DFT results

compound & symmetry & expt. & functional & remark & result \\
\hline
PtSmP & P-6m2 & - & r²SCAN & - & N(E_F) 0.43 per eV per atom \\
Au5Si2Bi2 & P-1 & - & r²SCAN & - & density 12.4 g/cm3 \\
V3C2 & R-3c & - & r²SCAN & - & interband part of Im ε(ω) at a photon energy of 0.5 eV 50; interband part of Im ε(ω) at a photon energy of 0.75 eV 50; interband part of Im ε(ω) at a photon energy of 1 eV 44; interband part of Im ε(ω) at a photon energy of 1.25 eV 40; interband part of Im ε(ω) at a photon energy of 1.5 eV 32; interband part of Im ε(ω) at a photon energy of 2 eV 24 \\
Zn4RhNi15 & P4/mmm & - & r²SCAN & - & plasma energy 4.03 eV; r.m.s. Fermi speed 3.15 ×10⁵ m/s; resistivity–mean free path product (ρλ) 12.1 ×10⁻¹⁶ Ω m²; min. plasma freq. 3.44 eV; largest intraband plasma frequency 4.29 eV; best-axis ρλ 10.1 ×10⁻¹⁶ Ω m² \\
CoGe2F6 & C2/c & - & r²SCAN+U shifted to the HSE06 gap & - & direct absorption onset at α = 1 μm⁻¹ 5.19 eV; theoretical optical absorption onset relative to E_g 0.16 eV; direct absorption onset at α = 10 μm⁻¹ 5.90 eV; optical absorption coefficient for vertical transitions at a wavelength of 589 nm 0.00 per μm; ideal solar cell efficiency for a 0.5 μm thick absorber with direct absorption only 0.0 % \\
inverse Heusler CoFe2Ti & - & - & r²SCAN & metallic, and in good metals electrons carry most of the heat & K/G 1.84; compressional wave velocity 6.15 km s⁻¹; transverse sound velocity 3.45 km s⁻¹; Debye sound velocity v_D 3.84 km s⁻¹; Debye characteristic temperature 496 K; minimum lattice thermal conductivity 1.4 W/(m K) \\
SnAu2Cu2 & P4/mbm & - & r²SCAN & - & formation energy per atom 0.02 eV/atom \\
IrTi3N & Pm-3m & - & r²SCAN & - & density of states at the Fermi level with spin-orbit coupling 0.63 per eV per atom; cohesive energy per atom with spin-orbit coupling (SOC) 6.25 eV/atom \\
CdGdRbTe3 & Cmcm & - & r²SCAN+rVV10 & - & net magnetization 0.00 μB/atom \\
GaBiO3 & Pmc21 & - & r²SCAN shifted to the HSE06 gap & - & RI (long-wavelength limit) 2.23; high-frequency dielectric constant ε_∞ 4.96; refractive index at a wavelength of 589 nm 2.30; optical anisotropy Δn in the long-wavelength limit 0.128; birefringence value (Δn) at λ = 589 nm 0.144; V_d 24 \\
hexagonal magnesium diboride & - & quadrupole coupling = 1.49 MHz (for Mg, for ²⁵Mg, at room temperature, by nuclear magnetic resonance, on a powder) & r²SCAN & - & electric field gradient V_zz at Mg -0.31 ×10²¹ V/m²; electric field gradient asymmetry η at the magnesium nucleus 0.00; Mg NQCC (absolute value) 1.50 MHz; highest zero-field quadrupole resonance frequency of the Mg nuclei 0.449 MHz; electric field gradient V_zz at B 1.68 ×10²¹ V/m²; electric field gradient asymmetry η at the boron nucleus 0.00 \\
MoSi & P213 & - & r²SCAN & - & unscreened intraband plasma energy 3.85 eV; ħω of the lowest plasmon 21.70 eV; solar absorptance of an opaque sample 46 %; luminous transmittance of a 10 nm thick film 29 %; average imaginary part of the interband relative permittivity (800–2500 nm) 36 \\